Calculated properties

We ran DFT-PBEsol on the (100) face of cubic palladium diselenide (PdSe₂) (Pa3̄) (12.4 Å thick) and found that its surface energy is 0.35 J/m².
When a (110)-oriented tetragonal Ba₂S₃ surface (I4₁md) (8.6 Å thick) is calculated with DFT-PBE, the mean distance to the nearest neighbour is 2.675 Å, the distance between the film's outermost nuclei is 6.962 Å and the shortest distance between two atoms is 2.104 Å.
Experimentally, CuAl0.5Ga0.5O2 (alloy, R-3m) has a band gap of 2.84 eV (optical absorption). We ran HSE03 on trigonal GaCu₂AlO₄ (P3̄m1) and found that its theoretical widest gap near the Fermi level is 2.696 eV and its theoretical gap between filled and empty levels is 2.696 eV.
When an Al dopant on a Ge site (Al(Ge)) (4-fold site) in rhombohedral Ge₅SiN₈ (R3̄m) (site fraction 1/10) is calculated with DFT-r2SCAN, the substitution energy is -1.05 eV.
When bulk Ge2Sb2Te5 (hexagonal, P-3m1) is measured, the optical gap is 0.5 eV. We ran DFT-HSE06 on the (110) face of triclinic GST (Ge₂Sb₂Te₅) (P1̄) (10.1 Å thick) (remark: doubtful: the step to a band edge, which was taken from another method's bands, may not hold here) and found that its theoretical smallest direct gap is 0.571 eV.
When a (111)-oriented germanium-I surface (slab thickness 13.1 Å, H-passivated) is calculated with DFT (LDA), the electron affinity is 3.41 eV.
When a neutral H interstitial in MnSe (R-3m) (28-atom cell) is calculated with DFT-PBEsol, the net spin moment of the cell is 1.001 μB and the largest spin moment on one atom is 4.082 μB.
We ran PET-OMat-S (machine-learned potential) on a (101̄0)-oriented trigonal In₂CuAu surface (P3̄m1) (10.9 Å thick) and found that its surface energy is 0.55 J/m².
When a neutral missing Sb atom (v(Sb)) in rhombohedral B₂AsSb (R3m) (28-atom supercell) is calculated with DFT-PBEsol, the theoretical widest gap near the Fermi level is 0.829 eV and the theoretical gap between filled and empty levels is 0.000 eV.
When CuAl2-type Ta2Ni (I4/mcm) is calculated with revPBE, the density of states within about 0.4 eV of the Fermi level is 0.921 states/eV per atom.
We ran DFT (LDA) on a (101̄0)-oriented hexagonal Ga₂Ca surface (P6₃/mmc) (15.7 Å thick) and found that its density of states within about 0.2 eV of the Fermi level is 0.518 states/eV per atom.
When a 2D sheet of monoclinic Hf₂S₃Se (Cm) (1 ML) is calculated with r2SCAN+rVV10 (remark: doubtful: it includes the strain energy of another functional's geometry), the formation energy is -1.73 eV per atom.